Simulation summary

Task: estimate the HSEsol result for orthorhombic ordered Mg$_{0.4}$Cd$_{0.6}$S$_{0.8}$Se$_{0.2}$ in Imm2 (biaxially strained by +1.5% in the (001) plane).
Answer: calculated E$_g$ (direct) 2.510 eV

Task: estimate the DFT (LDA) result for tetragonal MgSc$_2$Hf in P4/mmm.
Answer: formation energy from the elements 0.0 eV per atom

Q: What does DFT (LDA) give for rock-salt GaN in Fm$\bar{3}$m (biaxially strained by +4.5% in the (110) plane) (remark: without LO-TO splitting)?
A: The highest-frequency Γ mode without LO–TO splitting is 209 cm-1.
Experimentally, unstrained GaN (F-43m) has a highest zone-centre phonon of 552 cm⁻¹.

Task: estimate the DFT (LDA) result for InSn in P4/mmm (-1% uniaxial strain along [100]).
Answer: density of states within about 0.2 eV of the Fermi energy 0.500 states/eV per atom and avg. Fermi velocity v$_F$ 11.19 10⁵ m/s

Q: What does LAK give for ScInAl2N4 in C2/m (-1% biaxial strain in the (001) plane)?
A: The calculated E$_g$ (direct) is 2.761 eV.

Task: estimate the DFT (LDA) result for AuSb in Cmcm (remark: doubtful: it relaxed to a cell whose proportions differ from the given one's by over 8%).
Answer: intraband plasma frequency ω$_p$ (isotropic average) 6.940 eV and bulk resistivity × MFP, directional mean 10.88 10⁻¹⁶ Ω m²

Task: estimate the vdW-DF-cx result for tetragonal PdCuIn$_2$ in P4/mmm.
Answer: volume 17 A^3/atom

Task: estimate the DFT-r2SCAN result for tetragonal Mg$_3$Rh$_2$Cu in P4/mmm.
Answer: volume 15 A^3/atom

Q: What does DFT-r2SCAN give for triclinic In$_2$SnTe$_3$S$_2$ in P1?
A: The CBM effective mass is 0.26 m_0.

Q: What does optB86b-vdW give for orthorhombic Hf$_2$TiRu$_3$Fe$_3$Pb$_3$ in Imm2?
A: The calculated band-gap energy is 0.0 eV.

Task: estimate the DFT-r2SCAN result for rhombohedral ordered Hg$_{0.25}$Zn$_{0.75}$Se$_{0.5}$Te$_{0.5}$ in R3m (ε_[1$\bar{1}$00] = +2%, uniaxial).
Answer: c lattice constant 41.85 Å, density ρ 6.126 g/cm³, mean NN distance 2.555 Å, shortest Se–neighbor distance in the first coordination shell 2.451 Å, maximum distance from Se to its first-shell neighbors 2.638 Å and average transverse strain -0.578 %

Q: What does HSEsol give for cubic CaLaPdGa in F$\bar{4}$3m?
A: The lowest zone-center optical phonon frequency (negative if imaginary) is 47.36 cm-1.

Task: estimate the PET-OMat-S (machine-learned potential) result for niggliite (PtSn) (biaxially strained by -1.5% in the (0001) plane).
Answer: E$_{strained}$ − E$_{unstrained}$ 5.610 meV per atom and mean in-plane normal stress in the tension-positive convention -2.878 GPa

Task: estimate the r2SCAN+rVV10 result for monoclinic Ba$_2$CdB$_2$O$_6$ in C2/m (ε_[010] = +2%, uniaxial).
Answer: volume 13 A^3/atom

Task: estimate the DFT-HSE06 result for rhombohedral ordered Zn$_{0.5}$Hg$_{0.5}$TiO$_3$ in R3.
Answer: maximum phonon frequency at Γ (simulation cell) 707.4 cm-1

Q: What does DFT-PBEsol give for Y3Zn2Ga in P4/mmm?
A: The B$_0$ is 69 GPa.

Q: What does r2SCAN+SOC give for orthorhombic TaNb$_3$AsBi$_3$ in Pmm2 (ε_[010] = +1.2%, uniaxial)?
A: The density of states within about 0.2 eV of the Fermi energy is 0.268 states/eV per atom.

Q: What does HSE12 give for tetragonal Pt$_2$Sn in I4/mmm?
A: The density of states within about 0.2 eV of the Fermi energy is 0.271 states/eV per atom and the avg. Fermi velocity v$_F$ is 13.06 10⁵ m/s.

Task: estimate the DFT-PBEsol result for tetragonal ordered MgSe$_{0.4}$Te$_{0.6}$ in I$\bar{4}$m2.
Answer: static k value 8

Q: What does optB88-vdW give for Mg2SSe in R-3m (+1% biaxial strain in the (0001) plane)?
A: The E$_{strained}$ − E$_{unstrained}$ is 1.304 meV per atom and the mean in-plane normal stress in the tension-positive convention is 1.418 GPa.

Q: What does rVV10 give for rhombohedral Cu$_2$TeI$_6$ in R$\bar{3}$?
A: The CBM effective mass is 0.33 m_0.

Task: estimate the DFT-r2SCAN result for W5Mo3 in P4/mmm.
Answer: calculated band-gap energy 0.0 eV

Q: What does SevenNet-0 (machine-learned potential) give for Nb2TaMo in Fm-3m?
A: The longitudinal acoustic velocity (polycrystalline average) is 4.524 km s⁻¹, the transverse elastic wave velocity in the polycrystal is 1.191 km s⁻¹ and the elastic Debye temperature θ$_D$ is 155.6 K.

Task: estimate the MS1 result for tetragonal Ti$_3$HfCN$_3$ in P4mm.
Answer: calculated band-gap energy 0.0 eV

Q: What does DFT-HSE06 give for orthorhombic TaIrCu in Imm2?
A: The volume is 15 A^3/atom.

Q: What does DFT-PBEsol give for orthorhombic MgPb$_2$S$_3$ in Immm?
A: The lowest zone-center optical phonon frequency (negative if imaginary) is -69.27 cm-1.

Task: estimate the DFT-PBEsol result for ZrAl2Ga in P4/mmm.
Answer: lowest zone-center optical phonon frequency (negative if imaginary) 131.1 cm-1, phonon-induced electrical resistivity parallel to the basal plane at 300 K 12.20 μΩ·cm, 300 K lattice-scattering resistivity along c 10.97 μΩ·cm, electron-phonon coupling constant λ 0.480 and electron MFP at 300 K 8.128 nm

Q: What does vdW-DF-cx give for rhombohedral Ba$_2$CuO$_2$F in R$\bar{3}$m (biaxially strained by +2% in the (0001) plane)?
A: The E$_{strained}$ − E$_{unstrained}$ is 2.926 meV per atom and the mean in-plane normal stress in the tension-positive convention is 1.089 GPa.

Task: estimate the PET-OMAD-S (machine-learned potential) result for Au2SbSe in Cm.
Answer: maximum phonon frequency at Γ (simulation cell) 152.6 cm-1

Task: estimate the DFT-PBEsol result for monoclinic ordered Ga$_{0.4}$Al$_{0.6}$As in Cm (pressure: 4 GPa).
Answer: maximum distance from As to its first-shell neighbors 2.418 Å and (V − V$_0$)/V$_0$ -4.910 %

Task: estimate the r2SCAN+D3(BJ) result for rhombohedral CaCdAsCl in R$\bar{3}$m.
Answer: lowest zone-center optical phonon frequency (negative if imaginary) 51.43 cm-1

Task: estimate the TPSS result for orthorhombic TiRhPdAg in Pmmm.
Answer: density of states within about 0.2 eV of the Fermi energy 0.342 states/eV per atom and avg. Fermi velocity v$_F$ 2.860 10⁵ m/s